Calculations on Mg4Sn3GeN8 (space group P1) with PBEsol yield a V/N of 13.4 A^3/atom.
With OFR2, we obtain for intermetallic Mg4LaCd (space group P4/mmm) a V/N of 23.9 A^3/atom.
With HSE06, we obtain for NbTa2Mo3 (space group Amm2) a V/N of 16.5 A^3/atom.
With EAM (force field), we obtain for intermetallic AgAl3 (space group P21/m) a V/N of 16.6 A^3/atom.
Calculations on Ba2BeAs2 (space group Cmc21) with vdW-DF3-opt1 yield a V/N of 29.8 A^3/atom.
Calculations on PbBe3TeSSe2 (space group Cm) with PBEsol yield a V/N of 21.1 A^3/atom.
With r2SCAN-L, we obtain for intermetallic SrLaIr4 (space group F-43m) a V/N of 19.4 A^3/atom.
With r2SCAN, we obtain for Mg2SeTe (space group P3m1) (at 3 GPa) a V/N of 28.0 A^3/atom.
Calculations on MgGa2SeSTe2 (space group P1) with r2SCAN+SOC yield a V/N of 28.2 A^3/atom.
With SevenNet-l3i5 (machine-learned potential), we obtain for K2GeF2Cl4 (space group I4/mmm) a V/N of 24.6 A^3/atom.
With r2SCAN, we obtain for KGaC2O6 (space group R-3) a V/N of 11.9 A^3/atom.
With rSCAN, we obtain for intermetallic ZrIrCuIn (space group F-43m) a V/N of 16.9 A^3/atom.
With HISS, we obtain for Cu2ZnZrS2Te2 (space group Fmm2) (at 4 GPa) a V/N of 21.8 A^3/atom.
Calculations on Cu3In (space group I4/mmm) with PBEsol yield a V/N of 13.6 A^3/atom.
Calculations on Ba2GeO4 (space group I4/mmm) with LDA yield a V/N of 14.3 A^3/atom.
Calculations on chalcostibite CuSbS2 with rVV10 yield a V/N of 21.8 A^3/atom. Experimentally, CuSbS2 (Pnma) has a volume of 20.70 Å³/atom (diffraction).